vdW-DF-cx run on KGeO2H (space group Cmcm) (remark: without LO-TO splitting) finished: highest zone-center phonon frequency = 2039 cm⁻¹
r2SCAN meta-GGA run on Sr4Sn3Si (space group Pmm2), -3% uniaxial strain along [001] finished: density of states within about 0.2 eV of the Fermi level = 0.338 states/eV per atom, energy relative to the unstrained cell = 6.848 meV/atom, uniaxial stress, positive in tension = -2.167 GPa
r2SCAN meta-GGA run on CsCl-type strontium telluride finished: hole mass (harmonic mean over directions) = 0.283 m_e, median energy of the optical transitions = 4.759 eV
BEEF-vdW run on NbRuCoPt (space group Pmmm), +3% biaxial strain in the (001) plane finished: density of states within about 0.2 eV of the Fermi level = 0.975 states/eV per atom, mean Fermi velocity = 3.010 10⁵ m/s, energy relative to the unstrained cell = 30.45 meV/atom, mean in-plane stress, positive in tension = 10.55 GPa
r2SCAN meta-GGA run on dicalcium manganate (Ca2MnO4) (space group I4/mmm), on the lattice of Ca2TaO4 finished: density of states within about 0.2 eV of the Fermi level = 0.216 states/eV per atom, spin polarisation near the Fermi level = -4.76 %, largest spin moment on one atom = 2.692 μB [expt.: unstrained Ca2MnO4 (tetragonal, I4/mmm): ordered moment = 2 μB (for Mn, 4.2 K)]
DFT-LDA run on open-framework silicon (Si24), -0.8% uniaxial strain along [001] finished: calculated smallest direct gap = 0.481 eV [expt.: unstrained Si (Cmcm): smallest direct gap = 1.51 eV (single crystal, optical absorption)]
r2SCAN meta-GGA run on Mn2Ga2Si (space group P-3m1), -2% biaxial strain in the (0001) plane finished: net magnetic moment = 0.9 μB per atom
PBE0-1/3 run on Mg2AuInS4 (space group I-42m), +1% biaxial strain in the (001) plane finished: calculated band gap = 3.4 eV
r2SCANh run on GdAgO2 (space group P63/mmc) finished: net magnetic moment = 1.8 μB per atom
rVV10 run on C4H8N2O2Se (space group P-1), -3% uniaxial strain along [010] (remark: doubtful) finished: mean electron effective mass = 3.40 electron masses
r2SCAN meta-GGA run on TaNbV2O6 (space group R3), spins ferromagnetic finished: formation energy = -2.6 eV per atom
PET-OMat-S (machine-learned potential) run on Fe3In4 (space group C2/m), at 4 GPa finished: volume = 18 Å³ per atom
GFN1-xTB (tight binding) run on WMoSSe3 (space group P21/m), at 1.5 GPa finished: hole mass (harmonic mean over directions) = 0.787 m_e
HSE06 hybrid DFT run on SnSi3Te8 (space group C2) finished: volume = 36 Å³ per atom
PET-OMat-S (machine-learned potential) run on Na2AgAuTe2 (space group P-6m2) finished: volume = 28 Å³ per atom
B3PW91 run on BeCu2GeS4 (space group Fmm2) finished: onset of strong absorption (10 per μm) = 2.889 eV, reflectance at 589 nm = 22.60 %, refractive index at 589 nm = 2.812, extinction coefficient at 589 nm = 0.036, refractive index at 193 nm = 2.782, extinction coefficient at 193 nm = 1.496